formula & symmetry & system & experiment & functional & result \\
\hline
Pb3Sn2 & Cmcm & - & - & DFT-PBEsol & density 9.83 g/cm³; energy above competing phases 27 meV/atom; states at Fermi level 0.47 per eV per atom \\
kyanite (Al2SiO5) & - & temperature: 300 & thermal conductivity = 12.3 W/(m K) (polycrystal, 308 K, steady-state) & DFT-HSE06 & lattice thermal conductivity in its best direction at 300 K by the Boltzmann equation in HSE06 25.31 W/(m K); mean lattice thermal conductivity with one isotope of each element at 300 K by the Boltzmann equation in HSE06 22.10 W/(m K); share of the heat-carrying phonons' scattering that is by four-phonon collisions at 300 K by the Boltzmann equation in HSE06 2.1 %; free path beyond which half of the heat is carried at 300 K by the Boltzmann equation in HSE06 81.7 nm; lattice thermal conductivity along a at 300 K by the Boltzmann equation in HSE06 20.42 W/(m K); lattice thermal conductivity along b at 300 K by the Boltzmann equation in HSE06 22.88 W/(m K) \\